DFT results

anti-ReO3 Cu3N by HSE => calculated band gap 0.97 eV [experimental value: optical gap = 1.92 eV (anti-ReO3, UV-vis absorption)]
rutile TiO2 (P42/mnm) by vdW-DF-cx => bulk modulus 225 GPa [experimental value: bulk modulus = 213 GPa (Hill average of measured elastic constants)]
cerussite (PbCO3) (Pnma) by HSE06+D3 (remark: D3 may have made this false) => calculated band gap 4.69 eV [experimental value: band gap = 4.4 eV]
K2Mg(CO3)2 (R-3m, rhombohedral) by RPBE => formation energy -1.76 eV per atom